First-principles data

| compound | space group | system | method | remark | volume [Å³ per atom] | measured |
|---|---|---|---|---|---|---|
| V10PtRh | Pmmm | 1 + 1 superlattice | PET-OMat-S (machine-learned potential) | - | 14 | - |
| tetragonal Na2SrCaSb2 | P-4m2 | superlattice period 1 + 1 | DFT-r2SCAN | - | 35 | - |
| YBiO3 | P3m1 | 1 + 1 superlattice | MS1 | - | 15 | - |
| scheelite-type BaMoO4 | I41/a | - | SevenNet-l3i5 (machine-learned potential) | - | 18 | volume = 16.67 Å³/atom (298 K, diffraction) |
| tetragonal Hf2Ir3 | I4/mmm | - | DFT-r2SCAN | doubtful | 17 | - |
| orthorhombic Cu3Ag3Al2 | Pmm2 | superlattice period 1 + 1 | DFT-HSE06 | - | 15 | - |
| BaCoRhP2 | I-4m2 | - | DFT-r2SCAN | - | 19 | - |
| tetragonal TaNbMo6 | P4/mmm | superlattice period 2 + 2 | MACE-MPA-0 (machine-learned potential) | - | 16 | - |
| tetragonal ZrNb2Cd | P4_2/mmc | - | SevenNet-l3i5 (machine-learned potential) | - | 20 | - |
| rhombohedral Hf2Fe3As2 | R3m | - | DFT-PBEsol | - | 14 | - |
| monoclinic K2InGaS4 | C2 | superlattice period 1 + 1 | DFT-r2SCAN | - | 33 | - |
| CsRbH2Te2 | P21/m | 2 + 2 superlattice | DFT-HSE06 | - | 39 | - |
| rhombohedral ScSbIn2O6 | R3 | superlattice period 1 + 1 | DFT-PBEsol | - | 13 | - |
| tetragonal CaGeN | P4/nmm | - | vdW-DF3-opt1 | - | 16 | - |
| hexagonal CsMnBr3 | P6_3/mmc | - | SOGGA | not the ground state | 31 | volume = 32.76 Å³/atom (diffraction) |
| orthorhombic Mg3ZnS2Te2 | Pmm2 | - | DFT-HSE06 | - | 27 | - |
| monoclinic CoSi | C2/m | - | DFT-r2SCAN | - | 12 | - |
| tetragonal Mg4Ta2Pd3Pt3 | P4/mmm | superlattice period 1 + 1 | PET-MAD-S 1.6 (machine-learned potential) | - | 16 | - |
| B1 PbS | - | - | DFT-HSE06 | - | 27 | volume = 25.91 Å³/atom (150 K, diffraction) |
| orthorhombic Nb2AgRuIr2Cu2 | Pmmm | superlattice period 2 + 2 | DFT-r2SCAN | - | 15 | - |
| orthorhombic CaLaCu2Si4 | Amm2 | - | DFT-r2SCAN | - | 18 | - |
| tetragonal TaTiW2 | P4/mmm | superlattice period 1 + 1 | WC | - | 16 | - |
| ScNbN2 | R3m | - | DFT-HSE06 | - | 11 | - |
| Sr2SiGeO6 | Pmma | 2 + 2 superlattice | rigid-ion Morse (force field) | - | 11 | - |
| A15 Cr3Pt | Pm-3n | - | SevenNet-0 (machine-learned potential) | - | 13 | volume = 13.03 Å³/atom (diffraction) |
| tetragonal FeNi4 | I4/m | - | SevenNet-l3i5 (machine-learned potential) | - | 11 | - |
| monoclinic Cs2NiRhS4 | P2/c | superlattice period 2 + 2 | DFT-HSE06 | - | 22 | - |
| Zn2SnGeAs4 | Pc | 2 + 2 superlattice | PET-OMAD-S (machine-learned potential) | doubtful: a label or description may not fit the structure that was computed | 24 | - |
| orthorhombic RuBC | Pmm2 | superlattice period 1 + 1 | DFT-r2SCAN | - | 9 | - |
| SrSe2Te | P-421m | - | DFT-r2SCAN | - | 28 | - |
| tetragonal CsRbCd2Sb2 | P4mm | - | DFT-HSE06 | - | 36 | - |
| orthorhombic Ta4CoNi | Cmme | superlattice period 1 + 1 | EAM (force field) | - | 16 | - |